Crystal; Symmetry; Case; Theory; Remark; Result; measured
triclinic BaCu₂Sb₂Se₆; No. 2; neutral selenium vacancy (V_Se) (next to 1 Cu and 2 Sb), cell size N_atoms = 33; rev-vdW-DF2; -; "computed widest band gap in the vicinity of the Fermi level 0.502 eV; computed highest occupied to lowest unoccupied eigenvalue gap 0.502 eV"; -
monoclinic potassium gold(III) chloride (KAuCl₄); No. 14; -; hybrid DFT (HSE06); doubtful; computed widest band gap in the vicinity of the Fermi level 2.890 eV; -
ferroelectric lithium tantalate; -; gold-on-tantalum substitution (Au_Ta), substitution level 1/14; DFT (PBEsol); -; "computed widest band gap in the vicinity of the Fermi level 1.878 eV; computed highest occupied to lowest unoccupied eigenvalue gap 1.878 eV"; undoped LiTaO3 (R3c): band gap = 4.71 eV (UV absorption edge)
CaMnCl₄; -; freestanding sheet; hybrid DFT (HSE06); -; "computed widest band gap in the vicinity of the Fermi level 5.216 eV; computed highest occupied to lowest unoccupied eigenvalue gap 5.216 eV; highest spin magnetic moment among all atomic sites 4.639 Bohr magnetons"; -
rhombohedral SrAg₆F₈; No. 148; bromine-on-fluorine substitution (Br_F) (7-fold site), substitution level 1/16; hybrid DFT (HSE06); -; "computed widest band gap in the vicinity of the Fermi level 2.241 eV; computed highest occupied to lowest unoccupied eigenvalue gap 2.241 eV"; -
orthorhombic Al₆PAs₅; No. 21; silicon-on-aluminum substitution (Si_Al) (next to 3 As and 1 P), substitution level 1/12; hybrid DFT (HSE06); -; "computed widest band gap in the vicinity of the Fermi level 1.810 eV; computed highest occupied to lowest unoccupied eigenvalue gap 0.000 eV"; -
monoclinic Ga₅AlAs₂Sb₄; No. 6; -; hybrid DFT (HSE06); -; "computed widest band gap in the vicinity of the Fermi level 0.612 eV; computed highest occupied to lowest unoccupied eigenvalue gap 0.612 eV"; -
monoclinic hafnium(IV) nitride (Hf₃N₄); No. 12; lutetium-on-hafnium substitution (Lu_Hf) (site 2 of 2), substitution level 1/12; TPSSh; -; "computed widest band gap in the vicinity of the Fermi level 1.357 eV; computed highest occupied to lowest unoccupied eigenvalue gap 0.000 eV"; "undoped Hf3N4 (cubic Th3P4 type, I-43d): band gap = 1.8 eV (nearly direct; spectroscopy combined with theory, soft X-ray spectroscopy)"
B-type scandium(III) oxide; -; ruthenium-on-scandium substitution (Ru_Sc) (site 2 of 3), substitution level 1/12; hybrid DFT (HSE06); -; "computed widest band gap in the vicinity of the Fermi level 2.841 eV; computed highest occupied to lowest unoccupied eigenvalue gap 2.841 eV; total magnetic moment per cell 1 Bohr magnetons; highest spin magnetic moment among all atomic sites 0.740 Bohr magnetons"; undoped Sc2O3 (Ia-3): band gap = 6.0 eV (approximate)
triclinic Tl₃Cu₃Ta₂S₈; No. 1; cadmium-on-copper substitution (Cd_Cu) (site 2 of 2), substitution level 1/6; DFT (r2SCAN); -; "computed widest band gap in the vicinity of the Fermi level 1.128 eV; computed highest occupied to lowest unoccupied eigenvalue gap 0.329 eV"; -
MgCd2Se3; P1; N substituting for Se (site 1 of 6), 1 in 12; DFT-LDA; -; "computed widest band gap in the vicinity of the Fermi level 0.883 eV; computed highest occupied to lowest unoccupied eigenvalue gap 0.000 eV"; -
TiMnO4; P21/c; P substituting for O (next to 1 Mn and 2 Ti), 1 in 24; hybrid DFT (HSE06); -; "computed widest band gap in the vicinity of the Fermi level 2.459 eV; computed highest occupied to lowest unoccupied eigenvalue gap 2.459 eV; total magnetic moment per cell 1 Bohr magnetons; highest spin magnetic moment among all atomic sites 3.477 Bohr magnetons"; -
cubic BZO; -; -; HSE06@PBE; -; "computed widest band gap in the vicinity of the Fermi level 5.026 eV; computed highest occupied to lowest unoccupied eigenvalue gap 5.026 eV"; band gap = 5.3 eV (cubic perovskite)
SnBiSbTe₄; -; neutral tin on the antimony site (Sn_Sb) in a sheet, cell size N_atoms = 28; HISS; -; "computed widest band gap in the vicinity of the Fermi level 0.774 eV; total magnetic moment per cell 1 Bohr magnetons; highest spin magnetic moment among all atomic sites 0.103 Bohr magnetons"; -
rhombohedral FeCuO₃; No. 148; neutral oxygen vacancy (V_O), cell size N_atoms = 40; hybrid DFT (HSE06); not the ground state; "computed widest band gap in the vicinity of the Fermi level 0.827 eV; computed highest occupied to lowest unoccupied eigenvalue gap 0.827 eV; total magnetic moment per cell 26 Bohr magnetons; highest spin magnetic moment among all atomic sites 3.258 Bohr magnetons"; -
delafossite copper indium oxide; No. 166; gold-on-copper substitution (Au_Cu), substitution level 1/7; mBJ; -; "computed widest band gap in the vicinity of the Fermi level 0.594 eV; computed highest occupied to lowest unoccupied eigenvalue gap 0.594 eV"; -
wurtzite-stannite Cu₂CdSiSe₄; -; tin-on-selenium substitution (Sn_Se) (site 2 of 3), substitution level 1/16; hybrid DFT (HSE06); -; "computed widest band gap in the vicinity of the Fermi level 0.869 eV; computed highest occupied to lowest unoccupied eigenvalue gap 0.869 eV"; -
monoclinic NaSr₂RuO₆; No. 14; -; hybrid DFT (HSE06); doubtful; computed widest band gap in the vicinity of the Fermi level 1.049 eV; -
monoclinic Bi₂Se₃O₁₀; No. 15; germanium-on-selenium substitution (Ge_Se) (4-fold site), substitution level 1/6; DFT (r2SCAN); -; "computed widest band gap in the vicinity of the Fermi level 3.165 eV; computed highest occupied to lowest unoccupied eigenvalue gap 0.555 eV"; -
monoclinic ordered MgZr₀.₅Ti₀.₅N₂; No. 10; neutral titanium vacancy (V_Ti), cell size N_atoms = 48; DFT (r2SCAN); -; "computed widest band gap in the vicinity of the Fermi level 1.441 eV; computed highest occupied to lowest unoccupied eigenvalue gap 0.000 eV"; -
monoclinic europium diiodide (EuI₂); No. 14; chlorine-on-iodine substitution (Cl_I) (4-fold site), substitution level 1/16; HISS; -; "computed widest band gap in the vicinity of the Fermi level 3.971 eV; computed highest occupied to lowest unoccupied eigenvalue gap 3.971 eV; total magnetic moment per cell 56 Bohr magnetons; highest spin magnetic moment among all atomic sites 6.981 Bohr magnetons"; -
BaRh2F12; P-1; -; HISS; doubtful; computed widest band gap in the vicinity of the Fermi level 3.079 eV; -
CoPtF6; P-31c; neutral Pt vacancy, 48-atom cell; B3LYP; -; "computed widest band gap in the vicinity of the Fermi level 2.278 eV; computed highest occupied to lowest unoccupied eigenvalue gap 0.822 eV; total magnetic moment per cell 22 Bohr magnetons; highest spin magnetic moment among all atomic sites 2.987 Bohr magnetons"; -
rhombohedral ordered In₀.₆₂₅Al₀.₃₇₅P₀.₈₇₅As₀.₁₂₅; No. 160; neutral arsenic on the phosphorus site (As_P) (site 2 of 7), cell size N_atoms = 64; DFT (PBEsol); -; "computed widest band gap in the vicinity of the Fermi level 0.654 eV; computed highest occupied to lowest unoccupied eigenvalue gap 0.654 eV"; -